Simulation summary

OFR2 run on BeZn3Te4 (space group P-4m2, no. 115), +2.4% biaxial strain in the (100) plane finished: V/N = 27 Å³/atom
PET-OMat-S (machine-learned potential) run on Ti4Ni3Cu (space group Pmmm, no. 47) finished: V/N = 14 Å³/atom
MACE-MPA-0 (machine-learned potential) run on K2AuBrCl3 (space group Amm2, no. 38) finished: V/N = 33 Å³/atom
MS-PBEl run on GeC (germanium carbide) (space group P4_2/mnm, no. 136) finished: V/N = 13 Å³/atom
r2SCAN meta-GGA run on LaCuO3 (space group R-3c), -1.2% uniaxial strain along [11-20] finished: V/N = 11 Å³/atom [expt.: unstrained LaCuO3 (R-3c): volume = 11.54 Å³/atom (diffraction)]
AM05 run on BaIr (space group R-3m), at 8 GPa finished: V/N = 25 Å³/atom
r2SCAN meta-GGA run on Ag2HgSiTe4 (space group Pmn21) finished: V/N = 32 Å³/atom
AM05 run on In2O3 (indium oxide) (space group C2/m, no. 12) finished: V/N = 13 Å³/atom [expt.: In2O3 (R-3c): volume = 12.61 Å³/atom (diffraction)]